According to mBEEF, neutral antisite Pt on the Ga sublattice (Pt_{Ga}) (5-fold site) in La2Pt4Ga3Si in P-4m2, #115 (calculated in a cell of 30 atoms) has a DOS within ~0.4 eV of EF of 0.534 states/eV per atom.
At the PBEsol level, Ga substituting for Hg in Hg2As3Br in C2/c (1 in 12) shows a substitutional energy of 0.1 eV.
According to SevenNet-0 (machine-learned potential), the neutral O interstitial (O_{i}) in LiCaGaF6 in P312, #149 (pure-element reservoirs, 27-atom supercell) has an E_form of 2.6 eV.
At the r2SCAN level, a neutral missing Sn atom (v_{Sn}) (site 2 of 2) in MgSn3 in I4/mmm, #139 (calculated in a cell of 32 atoms) shows a DOS within ~0.4 eV of EF of 0.483 states/eV per atom.
According to PBEsol, In5AlAs2P2Sb2 in Pm, #6 has a calculated VBM–CBM gap of 0.0 eV.
According to HISS, TaAu5 in C2/m, #12 has a calculated VBM–CBM gap of 0.0 eV.
At the MACE-MPA-0 (machine-learned potential) level, Ga substituting for Cu in Rb2CuCl2Br2 in P21/c (1 in 4) shows a substitutional energy of -2.1 eV.
At the r2SCAN+SOC level, a neutral Ta vacancy in ZrTa2Al4 in I4/mmm (28-atom cell, from the pure elements) shows an E_form of 2.8 eV.
According to r2SCAN, Re on the Os site (Re_{Os}) in Y4OsBr4 in C2/c, #15 (1 in every 4 substituted) (remark: doubtful) has a calculated largest spacing between adjacent energy levels near the Fermi level of 0.917 eV.
In experiments on CaNiGa2 (Cmcm), the volume is 18.29 Å³/atom (293 K, diffraction). According to PBEsol, CaNiGa2 in Cmcm has a volume of 17 Å3/atom.
At the HSE03 level, ScCu4In in F-43m (remark: doubtful) shows a DOS within ~0.4 eV of EF of 0.196 states/eV per atom.
When SrSnO3 (Pnma) is measured, the optical gap is 3.88 eV (298 K, direct allowed transition, undoped, UV-visible absorption). At the GW (G₀W₀@r2SCAN) level, a neutral O vacancy (site 2 of 4) in SrSnO3 in C2221 (40-atom cell) shows a calculated largest spacing between adjacent energy levels near the Fermi level of 2.127 eV and a calculated E_gap (HOMO-LUMO) of 2.127 eV.
According to HSE06, the (110) SnPo surface in F-43m, #216 (slab thickness = 7.6 Å) has an E_vac − E_VBM of 4.6 eV.
At the LDA level, S on the O site (S_{O}) (site 1 of 3) in YIrO5 in C2/c, #15 (1 in every 20 substituted) shows a DOS within ~0.4 eV of EF of 0.626 states/eV per atom.
According to PBEsol, a neutral native Mo interstitial (Mo_{i}) in Ta2VMoC2 in P3m1, #156 (calculated in a cell of 24 atoms) has a DOS within ~0.4 eV of EF of 0.462 states/eV per atom.
According to r2SCAN, Ca3MgNb2N6 in P1, #1 has a ΔHf of -1.4 eV atom⁻¹.
At the PBEsol level, a neutral Co vacancy in WCoNi2 in I-4m2 (32-atom cell, from the pure elements) shows an E_form of 2.2 eV.
According to r2SCAN, a (100) slab of chromium diarsenide (CrAs2) in C2/m, #12 (slab thickness = 7.6 Å) has a total magnetic moment per atom of 0.6 μB per atom.
At the optPBE-vdW level, Ta4RhGa in I422, #97 shows a DOS within ~0.4 eV of EF of 0.915 states/eV per atom.
At the HSE06 level, Zr on the Hf site (Zr_{Hf}) in HfNb5C3N3 in P3m1, #156 (1 in every 4 substituted) shows a substitutional energy of 0.1 eV.
At the HSE06 level, the (101) Ti4VGe3 surface in I4/mcm, #140 (slab thickness = 6.6 Å) (remark: doubtful: it includes the strain energy of another functional's geometry) shows a γ_surf of 2.1 J/m^2.
According to HSE06, the (010) SrGa2Al surface in Pnma, #62 (slab thickness = 10.4 Å) has a work function Φ of 3.7 eV.
According to r2SCAN, a neutral native S interstitial (S_{i}) in SrCu2GeS4 in P3_221, #154 (calculated in a cell of 24 atoms) has a maximum change in position of a host atom of 0.390 Å.
At the HSE06@PBE level, CaPbSn2O6 in P4/mmm shows a calculated VBM–CBM gap of 3.4 eV.